Formula	Symmetry	Theory	Result	experiment
rhombohedral Ga₂Mg₃Se₆	#146	r2SCAN meta-GGA	volume per atom 26.5 Å^3/atom	-
tetragonal Hf₂SbO₂	#139	the Boltzmann equation for a metal (r2SCAN, scaled by Ziman's formula, with PBEsol's spin-orbit correction)	electrical resistivity due to phonon scattering at 77 K in the Ziman approximation, using r2SCAN with any correction for spin-orbit interaction 4.34 μΩ·cm	-
NdPO4	P6222	r2SCAN meta-GGA	ΔEf -3.23 eV atom⁻¹	NdPO4 (monazite, P21/c): formation enthalpy -1965 kJ/mol (powder, 298.15 K, high temperature drop solution calorimetry)
tetragonal Al₃CaLiN₄	#88	r2SCAN meta-GGA	lattice thermal conductivity along the a axis at 300 K from the Boltzmann transport equation with r2SCAN 3.58 W/(m·K); BTE-calculated b-direction phonon thermal conductivity κph at 300 K in r2SCAN 3.58 W/(m·K); lattice thermal conductivity along [001] at 300 K obtained by solving the BTE with r2SCAN force constants 4.94 W/(m·K); phonon mean-free-path at a normalised accumulated thermal conductivity of 0.5 at 300 K (Peierls–Boltzmann equation, r²SCAN) 12.3 nm; mean κ_lat at 300 K with no phonon–isotope scattering (r2SCAN phonon BTE) 4.08 W/(m·K); relative weight of four-phonon processes in the scattering of heat-conducting phonons at 300 K (r2SCAN Boltzmann transport) 13.4 %	-
tetragonal ZnCdMg₂Se₄	#121	r2SCAN+rVV10	theoretical Kane energy parameter of the lowest vertical band-to-band transition 11.20 eV	-
MgO	-	HSE06, on the structure from r2SCAN, of the electrons alone, at long wavelengths	refractive index from the HSE06 hybrid functional 1.724; HSE06-calculated refractive-index anisotropy Δn 0.000	refractive index 1.74 (periclase, visible light)
zircon-type VLuO₄	-	HSE06 hybrid DFT	theoretical min. direct gap 4.48 eV; theoretical band gap with SOC 4.48 eV	band gap 3.76 eV (optical absorption), band gap 3.8 eV (single crystal)
orthorhombic Pb₂CaO₃	#62	HSE06+D3	theoretical min. direct gap 2.54 eV; theoretical band gap with SOC 2.45 eV; ρ_calc 7.65 g/cm^3; formation energy with respect to competing phases 62 meV atom⁻¹	-
tetragonal Be₄Co	#87	r2SCAN meta-GGA	TD-DFT optical penetration depth δp at λ = 30.4 nm 51.0 nm; TD-DFT optical penetration depth δp at λ = 58.4 nm 13.0 nm; reflectance at a wavelength of 30.4 nm from time-dependent density functional theory 0.45 %; reflectance at a wavelength of 58.4 nm from time-dependent density functional theory 18.5 %	-
orthorhombic TiPb₃O₅	#25	a fit to the RPA's screening (on r2SCAN's bands)	range-separation parameter 1.31 Å⁻¹	-
TlSc3N2	P63/mmc	HSE06 hybrid DFT	theoretical band-gap energy 0.00 eV	-
orthorhombic MoYO₃	#62	r2SCAN+U	Λ50 (r2SCAN+U phonon BTE, 300 K) 2.2 nm; r2SCAN+U BTE 4ph share of heat-carrying phonon scattering at T = 300 K 29.0 %; fraction of bulk lattice thermal conductivity retained at a grain size of 50 nm (300 K, r2SCAN+U) 85.9 %	-